DFT results

CSi3O8 [C2/m]; LDA (remark: doubtful); mean electron mass: 2.54 electron masses
β-manganese pyrovanadate, +3% (100) biaxial strain; SCAN; net moment: 0.91 μB per atom
marcasite-type osmium diphosphide; PBEsol; density: 9.591 g/cm³; mean distance to the nearest neighbour: 2.275 Å; lattice constant a: 5.095 Å; lattice constant b: 5.889 Å; lattice constant c: 2.911 Å; mean distance from the Os site to its 6 nearest neighbours: 2.364 Å [measured: density 9.531 g/cm³ (300 K), a = 5.084, b = 5.874, c = 2.904 Å (single crystal, 120 K, single-crystal X-ray diffraction, on the paper's own axes)]
YMn3V3Ge6 [P6mm]; PBEsol; energy of formation: -0.43 eV per atom
WZ indium phosphide; PBEsol+D3(BJ)+SOC; calculated band gap: 0.76 eV [measured: InP (P63mc): band gap 1.42 eV (nanostructure, 300 K, photoluminescence)]
MnNi2Ge2 [Cmcm], -2% (100) biaxial strain; LDA (remark: doubtful); density of states within about 0.2 eV of the Fermi level: 1.444 states/eV per atom; energy relative to the unstrained cell: 7.045 meV/atom; mean in-plane stress, positive in tension: -4.417 GPa
monoclinic Ba2BiTaO6, biaxially strained by +1% in the (001) plane, cell otherwise fixed; PET-OMAD-S (machine-learned potential); energy relative to the unstrained cell: 2.629 meV/atom; mean in-plane stress, positive in tension: 2.652 GPa
Fe2Co3Pt3 [P-4m2], +0.8% (001) biaxial strain; AM05; density of states within about 0.2 eV of the Fermi level: 0.861 states/eV per atom; spin polarisation near the Fermi level: -42.22 %; largest spin moment on one atom: 2.927 μB; energy relative to the unstrained cell: 1.477 meV/atom; mean in-plane stress, positive in tension: 2.293 GPa
MnCo2 [P-3m1], at 7.5 GPa; LDA; density of states within about 0.2 eV of the Fermi level: 1.447 states/eV per atom; mean Fermi velocity: 3.036 10⁵ m/s
ZrCuSiAs [P4/nmm], +2% (001) biaxial strain; PBEsol; density of states within about 0.2 eV of the Fermi level: 0.170 states/eV per atom; energy relative to the unstrained cell: 9.594 meV/atom; mean in-plane stress, positive in tension: 4.766 GPa
Hg4Zn4S7Se [P3m1]; Stillinger-Weber (force field); elastic constant C44: 24.88 GPa
pre-perovskite PbTiO3 [I4/m]; PBE; hole mass (harmonic mean over directions): 1.220 m_e
Al6N5As [P3m1]; SevenNet-0 (machine-learned potential) (remark: doubtful: it relaxed to a cell whose proportions differ from the given one's by over 8%); volume: 12.0 Å³ per atom
LaNbO4 (lanthanum niobate) [Cmmm]; PBEsol; energy of formation: -3.00 eV per atom
La4Pt3O10 [I4/mmm], lattice fixed to that of La4Ni3O10; PBEsol; mean distance to the nearest neighbour: 2.061 Å; mean distance from the Pt site to its 6 nearest neighbours: 1.965 Å
In2GeSiO7 [Cm]; r2SCAN; volume: 12.5 Å³ per atom
Ag5CuSn2 [Pm], +1% (001) biaxial strain; PBE; lattice constant a: 5.185 Å; lattice constant b: 4.843 Å; lattice constant c: 5.942 Å; density: 9.351 g/cm³; mean distance to the nearest neighbour: 2.907 Å; shortest distance from Ag to its first shell of neighbours: 2.874 Å
trigonal GST, -0.8% (0001) biaxial strain; LDA; lowest optical phonon at the zone centre (negative if imaginary): 14.14 cm⁻¹
Pb2BiNbO6 [P4/mmm]; PBEsol; density of states within about 0.2 eV of the Fermi level: 0.176 states/eV per atom
GdAlO3 (gadolinium aluminate) [R-3c]; PBEsol; net moment: 1.40 μB per atom
Na3Li2VO4 [Pmn21]; PBE+U; lattice constant a: 7.834 Å; lattice constant b: 5.452 Å; lattice constant c: 5.830 Å
TiNbWN3 [Imm2]; PET-OMat-S (machine-learned potential); energy of formation: -0.89 eV per atom
CuAu-I ordered In0.5Ga0.5As [P-4m2], uniaxially strained by +3% along [110]; PBEsol; lattice constant a: 4.188 Å; lattice constant c: 5.845 Å; density: 5.421 g/cm³; mean distance to the nearest neighbour: 2.522 Å; shortest distance from Ga to its first shell of neighbours: 2.489 Å; longest distance from Ga to its first shell of neighbours: 2.489 Å
ordered In0.5Al0.5P [P3m1], +1% (0001) biaxial strain; PBE; strain normal to the (0001) plane: -0.484 %